Q: What does r2SCAN with HSE06 band edges give for a vanadium substitutional on titanium in baddeleyite-type titanium(IV) oxide (at the chemical potential limit most favorable to the defect)?
A: The formation energy with Fermi level in mid gap is 0.34 eV.

Q: What does r²SCAN give for Zr2Mn3Al (C2/m)?
A: The elastic constant (C46) is 5.5 GPa.

Task: estimate the r2SCAN0 result for GaTi₂ (P6₃/mmc).
Answer: formation energy -0.53 eV per atom
Experimentally, it has a formation enthalpy of -117 kJ/mol (powder, 298 K, direct synthesis calorimetry).

Task: estimate the r²SCAN result for Sn₄AuCu₂ (R-3m).
Answer: field gradient Vzz (Au) -11.2 ×10²¹ V/m² and field gradient's asymmetry (Au) 0.00

Q: What does r²SCAN give for Au₂CuSc₃ (P4/mmm)?
A: The quadrupole coupling size (Au) is 62.5 MHz and the highest NQR line (Au) is 31.3 MHz.

Task: estimate the r²SCAN result for Ca₃Ge (P2₁/m).
Answer: states at Fermi level 0.06 per eV per atom and unenhanced Sommerfeld coefficient 0.60 mJ/(mol K²)

Task: estimate the r2SCAN with spin–orbit coupling result for holes in La2CuAlS5 (Cmc21).
Answer: highest power factor over relaxation time (with a coefficient of at least 100 microvolt per K, 300 K) 5.0 ×10¹⁰ W/(m K² s)

Q: What does r2SCAN with HSE06 band edges give for an aluminum substitutional on titanium in lithium hexatitanate (C2/m) (4i, frac. coords. 0.23 0 0.77, growth conditions minimizing the defect's E_form) (remark: further charges may be stable)?
A: The formation energy with Fermi level in mid gap is 0.77 eV.